YSc₃Ga₃N₇ [R3m] by SCAN → calculated energy band gap 0.90 eV
Bi₂InSbTe₆, free-standing 2D crystal by r2SCAN meta-GGA → calculated energy band gap 0.52 eV
InGaN₂ [P-4m2] by HSE06@PBE → calculated energy band gap 1.14 eV [experiment: In0.5Ga0.5N (alloy, wurtzite, P63mc): band gap 1.75 eV (film, 295 K, optical absorption)]
Li3Co4O4F3 [I4/mmm] by DFT (PBE) → calculated energy band gap 0.00 eV
YScInAlO6 [R3], +3% uniaxial strain along [1-100], other dimensions held by HSE06 hybrid DFT → calculated energy band gap 4.96 eV
monoclinic Ag₂CO₃, -1.6% uniaxial strain along [010] by HSE06@PBE → calculated energy band gap 1.82 eV [experiment: unstrained Ag2CO3 (monoclinic, P21/m): band gap 2.5 eV]
TaMoSe₂Te₂ [P3m1], +0.8% biaxial strain in the (0001) plane by rev-vdW-DF2 → calculated energy band gap 0.00 eV
Cs₂O₆BrCl [Cm] by PBE0@PBE → calculated energy band gap 6.38 eV